Ga4As3P (space group I-42m, tetragonal) was studied in DD-RSH-CAM with spin-orbit coupling, where its theoretical excess of the least direct gap over the band gap by DD-RSH-CAM equals 0.00 eV.
Mg3BiAs2P (space group P-3m1, trigonal) was studied in r2SCAN+rVV10, where its net moment equals 0.00 μB/atom.
lime (CaO) was studied in DFT-r2SCAN, where its density equals 3.38 g/cm³ and its cohesive energy equals 5.68 eV/atom. When it is measured, the density is 3.34 g/cm³ (cubic, 298 K) and the cohesive energy is 5.43 eV per atom.
Within DFT-r2SCAN, a (1 1 0)-oriented surface of Pb3Ni3O11 (space group Pn-3, cubic) (spin-restricted) is found to have a surface energy of 0.99 J/m2.
Within PBEsol+DMFT at 600 K, paramagnetic, Mn2Nb20O17 (space group I4/mmm, tetragonal) (double counting: following, bands: pbesol, kelvin: 600) is found to have a paramagnet's gap by DMFT of 0.0 eV, a lasting local moment by DMFT of 3.64 μB and an instantaneous local moment by DMFT of 3.91 μB.
Within r2SCANh, Ra3SrV2W2O12 (space group R-3, rhombohedral) is found to have an energy of formation of -2.82 eV/atom.
BaLaO2 (space group R-3m) was studied in PET-MAD, harmonic, on a structure that the potential relaxed and DFT didn't, where its lowest optical phonon at Γ (negative if imaginary) by a learned potential equals 92 cm⁻¹, its highest phonon at Γ without the LO shift by a learned potential equals 271 cm⁻¹, its lowest phonon among the waves that double the cell (negative if imaginary) by a learned potential equals 62 cm⁻¹, its most imaginary phonon (negative, or 0 if there is none) by a learned potential equals 0 cm⁻¹, its top of the phonon spectrum by a learned potential equals 279 cm⁻¹ and its mean phonon frequency by a learned potential equals 177 cm⁻¹.
KSnNb2N5 (space group Pnma, orthorhombic) (spin-restricted) was studied in DFT-r2SCAN, where its volume equals 15.9 Å³/atom.
Ni11Ir (space group P-62m, hexagonal) was studied in DFT-r2SCAN, where its energy of formation equals 0.04 eV/atom.
Within DFT-r2SCAN, Ba3SrZr2Re2O12 (space group Pn-3m, cubic) is found to have a net moment of 0.00 μB/atom.
Within DFT-r2SCAN, Ga2TiO2 (space group P2/m, monoclinic) (remark: the magnetic order is undecided) is found to have a net moment of 0.01 μB/atom.
Within DFT-r2SCAN, Sc3AlCrN5 (space group P3m1, trigonal) is found to have a net moment of 0.00 μB/atom.
KV3O8 (space group P21/m, monoclinic) was studied in DFT-HSE06, where its theoretical band gap equals 3.02 eV. In experiments on it, the band gap is 1.91 eV (powder, diffuse reflectance).
BaMg5Bi4 (space group P-3m1, trigonal) was studied in r2SCAN+rVV10, where its energy of formation equals -0.54 eV/atom.
Within DFT-r2SCAN, In9B (space group P-1, triclinic) is found to have a theoretical band gap of 0.00 eV.
TiO2 (space group C2/c) was studied in SCAN, where its density equals 2.77 g/cm³. Measurements on TiO2 (rutile, P42/mnm) find a density of 4.2 g/cm³ (specific gravity).
Within DFT-r2SCAN, Nb3N4 (space group I4/mmm, tetragonal) is found to have a density of 7.06 g/cm³, an energy above competing phases of 63 meV/atom, a cohesive energy of 6.65 eV/atom and a states at Fermi level of 0.23 per eV per atom.
Within DFT-r2SCAN, W2SiO6 (space group R3m) is found to have a volume of 13.2 Å³/atom.
GaNbO4 (space group C2/m, monoclinic) was studied in DFT-r2SCAN, where its energy of formation equals -2.57 eV/atom.
AgSbO3 (space group C2/m, monoclinic) was studied in r2SCANh, where its theoretical least direct gap equals 1.56 eV, its density equals 6.57 g/cm³ and its energy above competing phases equals 18 meV/atom. Experimentally, AgSbO3 (Fd-3m) has an optical gap of 2.3 eV (at room temperature, by spectroscopic ellipsometry, on a polished pressed pellet).
Within DFT-PBEsol, VMo3N4 (space group P63mc, hexagonal) is found to have a density of 8.65 g/cm³, an energy above competing phases of 52 meV/atom and a states at Fermi level of 0.51 per eV per atom.
A (0001)-oriented surface of corundum-type Ti2O3 was studied in DFT-r2SCAN, where its surface energy equals 1.84 J/m2.
YCo2Cu2Al (space group Cmmm, orthorhombic) was studied in DFT-PBEsol, where its density equals 7.09 g/cm³, its energy above competing phases equals 81 meV/atom and its states at Fermi level equals 0.74 per eV per atom.
MnSi (space group P4/mmm) was studied in DFT-r2SCAN, where its energy of formation equals -0.17 eV/atom. Measurements on MnSi (P213) find a formation enthalpy of -58.8 kJ/mol, or -0.305 eV/atom (298 K).
Y2BiO5 (space group P-1) was studied in r2SCAN+rVV10, where its volume equals 14.3 Å³/atom.
Within r2SCAN+rVV10, a (0 2 1)-oriented surface of CdSeO4 (space group Cmcm, orthorhombic) is found to have a surface energy of 0.60 J/m2.
Within DFT-r2SCAN, FePd3Si2 (space group P21/m, monoclinic) is found to have a shear modulus of 52 GPa and a Young's modulus of 144 GPa.
Within DFT-r2SCAN, InGaO2 (space group I4mm) is found to have an energy of formation of -1.58 eV/atom.
A (1 0 3)-oriented surface of Ti4FeCoPd3Sn4 (space group P42mc, tetragonal) was studied in DFT-r2SCAN, where its surface energy equals 1.62 J/m2.
Within DFT-r2SCAN, MoCo3Ni3 (space group P63/mmc, hexagonal) is found to have a volume of 11.7 Å³/atom.
Within G₀W₀@HSE06, Na15Sn4ReO18F2 (space group P-1, triclinic) is found to have a least direct gap by G0W0 from HSE06 of 5.27 eV and an excess of the least direct gap over the band gap by G0W0 from HSE06 of 0.01 eV.
MgRu2O8 (space group P1, triclinic) was studied in r2SCAN+rVV10, where its energy of formation equals -1.05 eV/atom.